Crystal & Symmetry & Case & Method & Remark & Result & experimental value \\
\hline
luzonite AlGa$_{3}$As$_{4}$ & P-43m, no. 215 & - & r2SCAN & - & length of lattice vector a 5.669 angstrom; mass density 4.884 g/cm³; ⟨d$_{NN}$⟩ 2.453 angstrom; avg. distance from Ga to its 4 NNs 2.456 angstrom & - \\
NbRh$_{2}$Pd & P4/mmm, no. 123 & - & r2SCAN & - & length of lattice vector a 3.941 angstrom; lattice parameter c 3.796 angstrom & - \\
Ba$_{2}$IrPt$_{3}$Ge$_{4}$ & P-4m2, no. 115 & Cs atom occupying a Ba lattice site (CsBa), 1 in every 8 substituted & r2SCAN & doubtful: the cells may differ in a second way, such as a distortion that only some of them made, so their differences needn't come from the stated change & length of lattice vector a 4.403 angstrom; lattice parameter c 11.01 angstrom; ⟨d$_{NN}$⟩ (dopant site, 16-fold coordination) 3.560 angstrom; atomic volume change ΔΩ/Ω$_{0}$ 3.335 % & - \\
stannite Cu2ZnGeS4 & I-42m & - & HSE06 & - & length of lattice vector a 5.308 angstrom; lattice parameter c 10.73 angstrom & a = 5.34 Å \\
Pb$_{4}$S$_{3}$Se & Pmm2, no. 25 & - & rVV10 & - & length of lattice vector a 4.296 angstrom; unit-cell edge length b 8.596 angstrom; lattice parameter c 6.105 angstrom & - \\
Ba2Cu2NbNdO8 & P4/mmm & K incorporated on the Ba sublattice, 1 out of 4 & PBEsol & - & length of lattice vector a 3.921 angstrom; lattice parameter c 11.66 angstrom; ⟨d$_{NN}$⟩ (dopant site, 12-fold coordination) 2.922 angstrom; atomic volume change ΔΩ/Ω$_{0}$ -1.666 % & - \\
inverse trirutile WV$_{2}$O$_{6}$ & - & Ir atom occupying a vanadium lattice site (Ir$_{V}$), 1 in every 8 substituted & r2SCAN & - & length of lattice vector a 4.644 angstrom; lattice parameter c 8.826 angstrom; ⟨d$_{NN}$⟩ (dopant site, 6-fold coordination) 2.025 angstrom; atomic volume change ΔΩ/Ω$_{0}$ 0.541 % & - \\
PNO & P3$_{2}$, no. 145 & - & HSE06 & - & length of lattice vector a 4.740 angstrom; lattice parameter c 5.236 angstrom & - \\